Calculated properties

## Sr3Bi2Se6 (space group R-3m, rhombohedral)
MACE-MPA-0+D3(BJ) (machine-learned potential) results
remark: without LO-TO splitting
highest Γ-point phonon frequency: 196 cm⁻¹

## In2Al5P3Sb4 (space group R3m, rhombohedral)
SevenNet-0 (machine-learned potential) results
remark: without LO-TO splitting
highest Γ-point phonon frequency: 423 cm⁻¹

## Sc3IrGa2Al3 (space group P-62m, hexagonal)
DFT (PBEsol) results
remark: without LO-TO splitting
highest Γ-point phonon frequency: 382 cm⁻¹

## ordered Ba0.8Ca0.2Te (space group I4/mmm, tetragonal), +1.6% biaxial strain in the (110) plane
PET-OMat-S (machine-learned potential) results
remark: without LO-TO splitting
highest Γ-point phonon frequency: 148 cm⁻¹

## TiMoS4 (space group R3m), -2.4% uniaxial strain along [1-100]
rVV10 results
remark: without LO-TO splitting
highest Γ-point phonon frequency: 428 cm⁻¹

## γ′-Ni3Al, +1% uniaxial strain along [001]
EAM (force field) results
remark: without LO-TO splitting
highest Γ-point phonon frequency: 376 cm⁻¹

## LaTaO4 (space group C2/c, monoclinic)
DFT (PBEsol) results
remark: without LO-TO splitting
highest Γ-point phonon frequency: 784 cm⁻¹
observed: LaTaO4 (P21/c): highest zone-centre phonon = 832 cm⁻¹ (polycrystal, 97.5% dense, infrared reflectivity fit)

## ZrTiMo (space group I4mm, tetragonal)
DFT (PBEsol) results
remark: without LO-TO splitting
highest Γ-point phonon frequency: 243 cm⁻¹